formula, symmetry, system, functional, remark, volume [Å³ per atom], experiment
Ni6Ti7, R-3m, "(0001) biaxial strain, ε = +1.5%", r²SCAN+rVV10, -, 13.6, -
AgTa2, Fmmm, -, PET-MAD-S 1.6 (machine-learned potential), doubtful: it relaxed to a cell whose proportions differ from the given one's by over 8%, 17.7, -
Al4MgPd5, P4/mmm, -, SevenNet-0 (machine-learned potential), -, 15.0, -
Y6Fe4AgAu, I4/mmm, -, GAM, doubtful, 22.9, -
TaTiW2Co8, P3m1, -, r2SCAN, -, 11.9, -
Rb3VTe4, I-43m, -, HSE06, -, 43.0, -
Cu7Ru, Fm-3m, -, PBEsol, -, 11.7, -
Ag4SiGeS6, Cm, at 6 GPa, PET-OMat-S+D3(BJ) (machine-learned potential), -, 18.7, -
SnTi3C2Se2, P3m1, -, PET-OMat-S (machine-learned potential), -, 15.9, -
Ag4Au3Mg2, C2/m, 20 GPa, r2SCAN, -, 15.2, -
InN2Y3, P6_3/mmc, 4 GPa, r2SCAN, -, 18.3, -
Br6Tl2W, Fm-3m, -, MACE-MPA-0 (machine-learned potential), -, 33.2, -
Mo3SSe7V, Pm, -, rev-vdW-DF2, -, 20.0, -
HgSe2Sn, P4/mmm, -, PBEsol, -, 24.4, -
Hf2Ti4AgSb, Pm, -, HSE06, -, 18.5, -
AlCuIrZr, P4_2/mmc, -, PET-OMat-S (machine-learned potential), -, 15.9, -
21H-SiC, P3m1, +2% biaxial strain in the (0001) plane, r²SCAN+D3(BJ), -, 10.6, unstrained SiC (R3m): volume = 10.36 Å³/atom (diffraction)
ZrW3S5Te3, P3m1, -, rev-vdW-DF2, -, 21.1, -
Nb6MoPd, I4/mmm, -0.5% biaxial strain in the (110) plane, PBEsol, -, 16.8, -
Al3As2InP2, Cmm2, -, LDA, -, 22.3, -
α-N, Pa-3, at 1 GPa, rev-vdW-DF2, "doubtful: the pseudopotential, basis or grid may have caused an error", 17.8, -
face-centered cubic Ti, -, -, PBEsol, -, 16.6, Ti (P63/mmc): volume = 17.64 Å³/atom (diffraction)
MoNb3Ru2, P4/mmm, uniaxial strain ∥ [001]: +1.5%, PET-OMAD-S (machine-learned potential), -, 15.8, -
La2Ga2ZnCd, P-3m1, -, r²SCAN+rVV10, -, 24.2, -